Calculated properties

Within SevenNet-0+D3(BJ) (machine-learned potential), PtSnTiS₆ (space group No. 146) (remark: doubtful: it relaxed to a cell whose proportions differ from the given one's by over 8%) is found to have a lowest optical-branch frequency at the BZ center (negative for an imaginary mode) of 57.04 cm⁻¹.

Within DFT (r2SCAN), ordered Sn₀.₂Ge₀.₈ (space group No. 160) (-1.6% uniaxial strain along [0001]) is found to have an average transverse strain of 0.290 %.

Within DFT (r2SCAN), Co₅Rh (space group No. 123) is found to have a ΔHf of 0.00 eV atom⁻¹.

Ta₂Ge (space group No. 139) was studied in DFT (r2SCAN), where its mean atomic volume equals 17.0 Å³/atom.

SnHfS₂Se₂ (space group No. 12) was studied in r²SCAN+rVV10, where its lowest optical-branch frequency at the BZ center (negative for an imaginary mode) equals 40.42 cm⁻¹.

Within GFN1-xTB (tight binding), B₄P₃Sb (space group No. 38) is found to have a mean atomic volume of 13.1 Å³/atom.

Within hybrid DFT (HSE06), ScNiCoIn (space group F-43m) is found to have a lowest optical-branch frequency at the BZ center (negative for an imaginary mode) of 151.7 cm⁻¹.

W₂Pd₂TiHf (space group No. 44) was studied in PET-OMat-S (machine-learned potential) (remark: without LO-TO splitting), where its highest optical phonon frequency at Γ equals 282 cm⁻¹.

Experiment gives unstrained TiS2 (C2/m) a volume of 39.12 Å³/atom (diffraction). Within GFN1-xTB (tight binding), spinel TiS₂ (-0.75% biaxial strain in the (110) plane) is found to have a mean atomic volume of 18.6 Å³/atom.

AlPt₆Ta (space group No. 123) was studied in EAM (force field), where its bulk modulus K equals 221 GPa.

Within DSH, TiSiC2 (space group P3m1) (at 6 GPa) is found to have a calculated bandgap energy of 1.89 eV.

CdPt₂Ru (space group No. 123) was studied in DFT (r2SCAN), where its average DOS within approximately ±0.2 eV of the Fermi level equals 0.852 states/eV per atom, its avg. Fermi velocity vF equals 3.590 10⁵ m/s, its intraband plasma frequency ωp (isotropic average) equals 5.242 eV, its in-plane Drude plasma frequency equals 5.959 eV, its free-carrier plasma energy in the c direction equals 3.379 eV and its (ρλ)_avg over directions equals 9.469 10⁻¹⁶ Ω m².

SrIr2In2 (space group I4/mmm) was studied in DFT (LDA), where its lowest optical-branch frequency at the BZ center (negative for an imaginary mode) equals 76.74 cm⁻¹.

Co₂NiSiGe (space group No. 187) (at 12 GPa) was studied in DFT (r2SCAN), where its average DOS within approximately ±0.2 eV of the Fermi level equals 0.804 states/eV per atom, its intraband plasma frequency ωp (isotropic average) equals 4.321 eV, its in-plane Drude plasma frequency equals 4.702 eV, its free-carrier plasma energy in the c direction equals 3.435 eV, its (ρλ)_avg over directions equals 10.48 10⁻¹⁶ Ω m² and its basal-plane resistivity scaling figure of merit (ρ0λ) equals 9.267 10⁻¹⁶ Ω m².

Within DFT (LDA), RhLa₂ (space group No. 166) (-2.4% biaxial strain in the (0001) plane) (remark: doubtful: it relaxed to a cell whose proportions differ from the given one's by over 8%) is found to have an average DOS within approximately ±0.2 eV of the Fermi level of 1.012 states/eV per atom, an avg. Fermi velocity vF of 3.943 10⁵ m/s, an energy relative to the unstrained structure of 5.759 meV per atom and a mean in-plane stress (negative in compression) of -1.227 GPa.

ZnCu₂SiSe₂Te₂ (space group No. 42) was studied in DFT (r2SCAN), where its ΔHf equals -0.33 eV atom⁻¹.